DFT results

Task: estimate the PBEsol result for ZrHf2Se4S2 (No. 8) (remark: doubtful).
Answer: static dielectric constant ε0 41.7

Task: estimate the r2SCAN result for ZnBe2Hg2MgS6 (No. 8).
Answer: static dielectric constant ε0 10.9

Q: What does r2SCAN give for Ba4AsTe2I (I4/mmm) (remark: doubtful)?
A: The static dielectric constant ε0 is 15.5.

Q: What does r2SCAN give for chalcopyrite CuBSe2?
A: The static dielectric constant ε0 is 9.9.

Task: estimate the PBEsol result for WBaSe4 (No. 141) (remark: doubtful).
Answer: static dielectric constant ε0 10.8

Task: estimate the r2SCAN+D3(BJ) result for Al4In2P5As (No. 156).
Answer: static dielectric constant ε0 10.4

Q: What does r2SCAN+D3(BJ)-ATM give for RbLuO2 (P63/mmc)?
A: The static dielectric constant ε0 is 13.5.

Task: estimate the r2SCAN+D3(BJ) result for La2RbCsO4 (No. 187) (+3% equibiaxial strain in (0001)).
Answer: static dielectric constant ε0 23.2

Task: estimate the r2SCAN+D3(BJ) result for rubidium hydrosulfide (No. 63) (+2% equibiaxial strain in (001)).
Answer: static dielectric constant ε0 5.7

Q: What does r2SCAN give for Sr2SiGeN4 (No. 82)?
A: The static dielectric constant ε0 is 14.1.

Q: What does PBEsol give for Zn4MgSSe4 (No. 160) (at 3 gigapascals)?
A: The static dielectric constant ε0 is 9.1.

Task: estimate the PBEsol result for HfSiGe2O8 (No. 10).
Answer: static dielectric constant ε0 16.7

Q: What does PBEsol give for MgB2GeN4 (No. 121) (at 8 gigapascals)?
A: The static dielectric constant ε0 is 10.5.

Task: estimate the r2SCAN result for NbHfLuO6 (No. 163).
Answer: static dielectric constant ε0 29.0

Task: estimate the r2SCAN result for idealized high-cristobalite gallium phosphate.
Answer: static dielectric constant ε0 3.9
Measurements on GaPO4 (P3121) find a static permittivity of 6.2 (single crystal, in the basal plane, 293 K, dielectric measurement at 50 kHz).

Task: estimate the r2SCAN+D3(BJ)-ATM result for ThCa2Te3S (No. 38).
Answer: static dielectric constant ε0 11.9